Computed values

When SnO₂(100) (P4₂/mnm)/NaF(100) (Fm-3m) is calculated with r²SCAN+rVV10, the ideal work of separation is 0.735 J m-2, the minimum atom–atom distance between film and substrate is 2.07 angstrom and the interfacial dipole shift is 2.78 eV. We ran r²SCAN+rVV10 with HSE06 band edges on P63/mmc WS2(0001) on R-3m NaInSe2(01-12), fit 2 and found that its valence band discontinuity ΔEv (positive if higher in the film) is 1.21 eV and its conduction band discontinuity ΔEc (positive if higher in the film) is 0.937 eV. When a Ba₂PCl(10-14) (R-3m)/SnO₂(100) (P4₂/mnm) junction is calculated with r²SCAN+rVV10 with HSE06 band edges, the valence band discontinuity ΔEv (positive if higher in the film) is 2.67 eV and the conduction band discontinuity ΔEc (positive if higher in the film) is 1.64 eV. We ran r²SCAN+rVV10 on Pt(111) (Fm-3m)/W(110) (Pm-3n), coincidence cell 4 and found that its ideal work of separation is 6.09 J m-2, its minimum atom–atom distance between film and substrate is 2.54 angstrom and its ΔΦ (film relative to the substrate) is 1.73 eV. We ran r²SCAN+rVV10 on TaAs(101) (I4₁md)/ZrTe₅(010) (Cmcm) and found that its ideal work of separation is 0.862 J m-2, its minimum atom–atom distance between film and substrate is 2.58 angstrom and its ΔΦ (film relative to the substrate) is 0.136 eV. We ran r²SCAN+rVV10 on W(110) on MgGa2O4(001) (spinel structure) and found that its interfacial distance is 2.01 angstrom. We ran r²SCAN on the a-Al₂O₃/Pt₃Sc interface (remark: a learned potential made the glass; this method failed a lab check: effective work function on HfO₂) and found that its WF_eff is 4.64 eV. When BiBrTe/SnS₂ bilayer is calculated with r²SCAN+rVV10 with HSE06 band edges (remark: this method failed a lab check: barrier for holes), the valence band discontinuity ΔEv (positive if higher in the bottom layer) is -1.41 eV. We ran r²SCAN with HSE06 band edges on Y on InAs(100) (remark: this method failed a lab check: a barrier's change between two contacts on one III–V crystal; this method failed a lab check: a barrier's change between two nitrides or other such compounds on Si or Ge) and found that its φBn is -0.895 eV and its φBp is 1.14 eV. When Ni₂B(110) (I4/mcm)/Al₂O₃(0001) (R-3c) is calculated with r²SCAN+rVV10 (remark: this method failed a lab check: work of separation), the ideal work of separation is 1.77 J m-2. We ran r²SCAN+rVV10 on TiN(100) (Fm-3m)/OsP₂(101) (Pnnm) and found that its minimum atom–atom distance between film and substrate is 2.51 angstrom and its interfacial dipole shift is -2.37 eV. We ran r²SCAN on AlTaO₄ (aluminum orthotantalate) in #12 and found that its enthalpy of formation is -3.21 eV per atom. We ran r²SCAN+rVV10 on CaIn₂P₂(0001) (P6₃/mmc)/UO₂F₂(0001) (R-3m) and found that its ideal work of separation is 0.956 J m-2, its minimum atom–atom distance between film and substrate is 2.06 angstrom and its interfacial dipole shift is -3.08 eV. We ran r²SCAN+rVV10 with HSE06 band edges on a MgPSe₃(0001) (R-3)/ZnO(0001)A (P6₃mc) junction and found that its valence band discontinuity ΔEv (positive if higher in the film) is 1.30 eV and its conduction band discontinuity ΔEc (positive if higher in the film) is 1.78 eV. When a Co(0001) coating on rock salt-type NaCl(110) is calculated with r²SCAN+rVV10 (remark: this method failed a lab check: a work of adhesion's change between two substrates), the ideal work of separation is 0.620 J m-2, the min(W_sep, 2γ_metal) is 0.625 J m-2 and the wetting angle θ is 139 deg. We ran r²SCAN on bcc copper and found that its mean atomic volume is 11.5 Å3/atom. Measurements on Cu (Fm-3m) find a volume of 11.81 Å³/atom (diffraction). When NiB(010) (Cmcm)/GeAsSe(001) (Pnna) is calculated with r²SCAN+rVV10, the minimum atom–atom distance between film and substrate is 2.41 angstrom and the interfacial dipole shift is 0.605 eV. When In(101) (I4/mmm)/ZnO(0001)A (P6₃mc) is calculated with r²SCAN+rVV10, the minimum atom–atom distance between film and substrate is 2.17 angstrom and the interfacial dipole shift is 0.454 eV. When a Cu₂WS₄(001) (I-42m)/NaCl(100) (Fm-3m) junction is calculated with r²SCAN+rVV10 with HSE06 band edges, the valence band discontinuity ΔEv (positive if higher in the film) is 1.23 eV and the conduction band discontinuity ΔEc (positive if higher in the film) is -3.16 eV. We ran r²SCAN+rVV10 on P21/m PbTi3O7(100) on I-42d CuGaSe2(110) and found that its ideal work of separation is 0.766 J m-2, its minimum atom–atom distance between film and substrate is 1.83 angstrom and its interfacial dipole shift is -0.605 eV. We ran r²SCAN+rVV10 on K₂O(110) (Fm-3m)/TiO₂(110) (P4₂/mnm) and found that its ideal work of separation is 1.72 J m-2, its minimum atom–atom distance between film and substrate is 1.73 angstrom and its interfacial dipole shift is -3.43 eV. When Sb₂Te₂Se(0001) (R-3m)/Sr₂NI(0001) (R-3m) is calculated with r²SCAN+rVV10, the ideal work of separation is 0.177 J m-2, the minimum atom–atom distance between film and substrate is 4.05 angstrom and the interfacial dipole shift is 0.0889 eV. We ran r²SCAN+rVV10 on Sr₂Ta₂O₇(010) (Cmcm)/GaAs(110) (F-43m) and found that its ideal work of separation is 0.788 J m-2, its minimum atom–atom distance between film and substrate is 2.09 angstrom and its interfacial dipole shift is -1.59 eV. When an Ag₃PO₄(100) (P-43n)/NdSF(001) (P4/nmm) junction is calculated with r²SCAN+rVV10 with HSE06 band edges (remark: 4f levels left out), the valence band discontinuity ΔEv (positive if higher in the film) is 0.336 eV and the conduction band discontinuity ΔEc (positive if higher in the film) is 0.0507 eV. When Fm-3m Au(100) on I4/mmm Rb2HgO2(001) is calculated with r²SCAN+rVV10 with HSE06 band edges (remark: this method failed a lab check: a barrier's change between two metals on one substrate), the φBn is 2.66 eV and the φBp is 0.733 eV. When YOI/CdPSe₃ bilayer is calculated with r²SCAN+rVV10, the Eb is 11.2 meV/Å^2, the interlayer distance is 3.70 angstrom and the dipole-induced potential step at the interface is -0.0388 eV. When GaP/GaAs0.1875P0.4375Sb0.375 on AlAs0.4375P0.5625(001) is calculated with HSE06 with spin–orbit coupling, the conduction band discontinuity ΔEc (positive if higher in the second layer) is 0.111 eV, the valence band discontinuity ΔEv (positive if higher in the first layer) is -0.867 eV, the computed band gap Eg of the first layer is 1.88 eV and the computed band gap Eg of the second layer is 1.13 eV. When the junction between LaGaO₃ and AgTaO₃ on SrTiO₃(001) is calculated with a dielectric-dependent hybrid with spin–orbit coupling, the valence band discontinuity ΔEv (positive if higher in the first layer) is -0.674 eV, the computed band gap Eg of the first layer is 5.78 eV and the computed band gap Eg of the second layer is 3.28 eV. When PtSeTe/HfNBr bilayer is calculated with r²SCAN+rVV10 with HSE06 band edges (remark: this method failed a lab check: barrier for holes), the valence band discontinuity ΔEv (positive if higher in the bottom layer) is -2.20 eV. We ran r²SCAN+rVV10 with HSE06 band edges on Y₂BiO₂(001) (I4/mmm)/PbS(100) (Fm-3m) (remark: this method failed a lab check: a barrier's change between two metals on one substrate) and found that its φBp is 0.763 eV. We ran r²SCAN+rVV10 with HSE06 band edges on the TaS₂/1L-MoTe₂ contact (remark: this method failed a lab check: a barrier's change between two contacts, against spectra) and found that its φBn is 1.39 eV and its φBp is -0.0183 eV. When P63/mmc Ti3Al(10-10) on I4/mmm MoSi2(101) is calculated with r²SCAN+rVV10, the ideal work of separation is 4.09 J m-2, the minimum atom–atom distance between film and substrate is 2.43 angstrom and the ΔΦ (film relative to the substrate) is -1.45 eV.